First-principles data

## CaO8Sr3 (No. 3)
SevenNet-0 (machine-learned potential) results
transverse wave speed c_T in a polycrystalline solid: 2.825 km s⁻¹
Debye temperature Θ_D from the average sound velocity: 384.0 K

## Hg3Mg3S5Te (No. 156)
PBEsol results
remark: without LO-TO splitting
highest phonon wavenumber at q = 0 (without LO–TO splitting): 367 1/cm

## rock-salt CTi
PBEsol results
resistivity ρ at 300 K: 12.5 micro-ohm cm
experiment: resistivity = 60 μΩ cm (NaCl type)

## K2EuCdBiSb (I212121)
SevenNet-l3i5 (machine-learned potential) results
Hill-averaged shear modulus G_H: 7.81 GPa
Hill-averaged Young's modulus: 20.35 GPa
ν_H: 0.302
longitudinal sound velocity v_l (polycrystalline): 2.358 km s⁻¹
transverse wave speed c_T in a polycrystalline solid: 1.256 km s⁻¹
Debye temperature Θ_D from the average sound velocity: 124.7 K

## Cr2MgO6Sn (No. 146)
HSE06 results
theoretical bandgap energy: 4.26 eV

## Ca3O4Sr (No. 215)
r2SCAN+D4 results
average volume per atom: 18.5 Å³ per atom

## Cd5Se4Te2Zn (No. 156)
PBEsol results
Hill-averaged shear modulus G_H: 14.60 GPa
Hill-averaged Young's modulus: 39.78 GPa
elastic modulus C11: 66.35 GPa
elastic modulus C12: 39.52 GPa
elastic modulus C13: 34.61 GPa
elastic modulus C33: 83.87 GPa

## Al2CdSe4 (No. 121), in the unit cell of CuAl2Se4
HSE06 results
theoretical smallest valence-to-conduction band gap at the same k-point: 2.997 eV
experiment: unstrained Al2CdSe4 (I-4): band gap = 3.08 eV (13 K, optical energy gap)

## PrScSi (No. 139)
PBEsol results
magnetic moment: 0.94 μ_B/atom

## AgCd5Pd2 (No. 65)
HSE06 results
heat of formation: -0.32 eV/atom

## TaCr2 (Fd-3m), +1% uniaxial strain along [111]
r²SCAN results
a: 6.902 angstrom
calculated density: 11.52 g/cm³
average nearest-neighbour interatomic distance: 2.573 angstrom
minimum distance from Ta to its nearest neighbors: 2.850 angstrom
first-shell Ta bond distance (max.): 3.011 angstrom
average transverse strain: -0.330 %
experiment: unstrained TaCr2 (C14, P63/mmc): density = 11.2 g/cm³; unstrained TaCr2 (C15, Fd-3m): a = 6.95 Å

## Ag2BiGaS4 (No. 82)
LDA results
directionally averaged hole effective mass (harmonic mean): 0.681 m₀

## OTe3Zn4 (No. 215), under biaxial strain of +3% in the (001) plane
HSE06 results
average volume per atom: 24.3 Å³ per atom

## GaAlN2 (Cm)
HSE06 results
theoretical bandgap energy: 4.29 eV

## O3-FeNaO2
HSE06 results
remark: not the ground state
largest single-site spin moment (m_max): 4.181 Bohr magnetons
experiment: FeNaO2 (β, Pna21): ordered moment = 4.2 μB (for Fe, 290 K)

## Cd3PbSTe3 (P3m1)
PBEsol results
theoretical smallest valence-to-conduction band gap at the same k-point: 0.507 eV